Calculated properties

According to DFT (r2SCAN), monoclinic Mg6S5 (C2/m, No. 12) has a theoretical E_gap of 1.5 eV.

At the DFT (PBEsol) level, MgHg3S2Te2 (R3m) (-1% biaxial strain in the (0001) plane) shows an E(ε) − E(0) of 1.431 meV per atom and an average in-plane stress (tensile positive) of -0.783 GPa.

According to hybrid DFT (HSE06), monoclinic CoAuK2O4 (Pm, No. 6) has a largest local magnetic moment (spin contribution) of 1.786 μ_B.

At the PET-OMAD-S+D3(BJ) (machine-learned potential) level, rhombohedral Al7As2Sb5 (R3m, No. 160) shows a heat of formation of -0.1 eV atom⁻¹.

According to DFT (r2SCAN), rhombohedral Ga2Zn2O5 (R3m, No. 160) (biaxial ε∥ = +3%, (10-10) plane) has a lowest Γ-point phonon frequency excluding acoustic modes (imaginary reported as negative) of 59.82 cm^-1.

At the r2SCAN+rVV10 level, trigonal Sn3S2Se4 (P-3m1, No. 164) (biaxial ε∥ = +4.5%, (0001) plane) shows an E(ε) − E(0) of 38.86 meV per atom and an average in-plane stress (tensile positive) of 5.111 GPa.

At the r2SCANh level, MgCdZn3S5 (R3m) (+2% uniaxial strain along [1-100], other dimensions held) shows a theoretical E_gap of 2.8 eV.

At the PET-OMat-S (machine-learned potential) level, tetragonal Sn2PdSrSi (I4mm, No. 107) shows a Voigt–Reuss–Hill shear modulus of 23.02 GPa, a VRH-averaged elastic modulus E of 61.49 GPa, a single-crystal elastic constant C11 of 79.20 GPa, a single-crystal elastic constant C12 of 49.22 GPa, a single-crystal elastic constant C13 of 53.54 GPa and a single-crystal elastic constant C33 of 92.39 GPa.

At the DFT (LDA) level, orthorhombic AlAgTe2 (Pmn21, No. 31) shows a heat of formation of -0.2 eV atom⁻¹.

According to r2SCAN+D3(BJ)-ATM, Si5C3 (R3m) (-1% uniaxial strain along [0001]) has a near-Fermi-level density of states (DOS, window half-width ≈ 0.2 eV) of 0.147 states/eV per atom, an E(ε) − E(0) of 1.816 meV per atom and a uniaxial tensile stress (negative in compression) of -4.431 GPa.

According to hybrid DFT (HSE06), Ga2Te5 (I4/m) (+1.5% uniaxial strain along [100]) has a theoretical E_gap of 1.7 eV. In experiments on Ga2Te5 (I4/m), the smallest direct gap is 1.36 eV (film, optical absorption corrected for scattering).

At the optPBE-vdW level, trigonal Cu2PbSrO2Te2 (P3m1, No. 156) shows a near-Fermi-level density of states (DOS, window half-width ≈ 0.2 eV) of 0.552 states/eV per atom.

At the PET-OMat-S (machine-learned potential) level, tetragonal Ni2LuYSb2 (P-4m2, No. 115) shows a ΔH_mix relative to YNiSb (F-43m) and LuNiSb (F-43m) of 1.723 meV per atom.

According to PET-OMat-S (machine-learned potential), Pd2In3 (P-3m1) (+1% uniaxial strain along [11-20]) (remark: without LO-TO splitting) has a highest-frequency Γ mode without LO–TO splitting of 171 cm^-1.

According to DFT (r2SCAN), orthorhombic ordered Sn0.1Ge0.3Si0.6 (Imm2, No. 44) (+3% (100) biaxial strain, out-of-plane dimension fixed) (remark: without LO-TO splitting) has a highest-frequency Γ mode without LO–TO splitting of 456 cm^-1.

At the DFT (PBEsol) level, orthorhombic WFeB4 (Immm, No. 71) (remark: without LO-TO splitting) shows a highest-frequency Γ mode without LO–TO splitting of 873 cm^-1.